{"formula": "ordered HgSe0.5Te0.5", "sg": "R3m, rhombohedral", "case": "uniaxial [0001] strain of -2%", "xc": "PBE", "calculated band gap [eV]": 0.00}
{"formula": "ordered Si0.5Ge0.5O2", "sg": "Cmmm, orthorhombic", "xc": "rigid-ion Morse (force field)", "Hill shear modulus [GPa]": 150.4, "Hill-averaged Young's modulus [GPa]": 385.6, "VRH Poisson's ratio": 0.282, "aggregate compressional wave velocity V_P [km s⁻¹]": 9.816, "aggregate shear-wave velocity V_S [km s⁻¹]": 5.409, "θ_D from the mean sound velocity [K]": 867.1}
{"formula": "α-tin", "xc": "MACE-MPA-0 (machine-learned potential)", "V/N [Å³ per atom]": 35.8, "experimental value": "volume 34.19 Å³/atom (diffraction)"}
{"formula": "BaHf2O6Sr", "sg": "P4/mmm, tetragonal", "xc": "rev-vdW-DF2", "remark": "doubtful", "hole effective mass (harmonic mean over directions) [m_0]": 1.153}
{"formula": "Cl8SbTa", "sg": "Cmmm, orthorhombic", "xc": "GLLB-SC", "hole effective mass (harmonic mean over directions) [m_0]": 0.821}
{"formula": "ordered Ta0.5Nb0.5P", "sg": "Pmm2, orthorhombic", "xc": "LDA", "calculated band gap [eV]": 0.00}
{"formula": "HgS3Sn", "sg": "R-3, rhombohedral", "xc": "HSE03", "calculated smallest valence-to-conduction band gap at the same k-point [eV]": 1.258}
{"formula": "GeMg2O6Ti", "sg": "R3, rhombohedral", "case": "-1.6% (10-10) biaxial strain", "xc": "PBE", "E_strained − E_unstrained [meV atom⁻¹]": 5.221, "mean in-plane stress σ_∥ (positive = tensile) [GPa]": -4.940}